Computed values

[PET-OMat-S (machine-learned potential)] InNi3Sn3 (space group Cm): mean atomic volume = 18.1 Å^3/atom
[r2SCAN meta-GGA] LuF3 (space group P6_3/m): mean atomic volume = 12.6 Å^3/atom
[LAK] PbWO4 (space group I4_1/amd): mean atomic volume = 17.6 Å^3/atom [experiment: PbWO4 (I41/a): volume = 15.28 Å³/atom (diffraction)]
[DFT (PBEsol)] InGa3Al2N6 (space group C222), ε_biax = -1% in the (001) plane: mean atomic volume = 11.6 Å^3/atom
[DFT (PBEsol)] ordered Rb0.5K0.5C (space group Cc): mean atomic volume = 26.4 Å^3/atom
[BLYP] HfCrN (space group P4/nmm), under uniaxial strain of +2% in the [001] direction: mean atomic volume = 12.5 Å^3/atom
[MACE-MPA-0 (machine-learned potential)] WPt6Sn (space group P4/mmm): mean atomic volume = 16.3 Å^3/atom
[PET-OMAD-S (machine-learned potential)] BaPt3Cu2 (space group P6/mmm), under uniaxial strain of +1.2% in the [0001] direction: mean atomic volume = 17.7 Å^3/atom
[SCAN+rVV10] C2H6Br5SeTa (space group Cmc2_1), under 4 GPa pressure: mean atomic volume = 16.3 Å^3/atom
[vdW-DF-cx] PbCdSTe (space group R3m): mean atomic volume = 26.9 Å^3/atom
[MACE-MPA-0 (machine-learned potential)] BaTiO3 (space group I4/m): mean atomic volume = 15.8 Å^3/atom [experiment: BaTiO3 (R3m): volume = 12.83 Å³/atom (diffraction)]
[DFT (PBEsol)] Au2CuSn (space group Fm-3m), under 2 GPa pressure: mean atomic volume = 17.0 Å^3/atom